First-principles data

| Compound | Space group | System | Functional | Volume [Å³/atom] | measured |
|---|---|---|---|---|---|
| rutile GeO2 | P42/mnm | +1% biaxial strain in the (001) plane | GGA-PBEsol | 9.5 | unstrained GeO2 (P42/mnm): volume = 9.23 Å³/atom (diffraction) |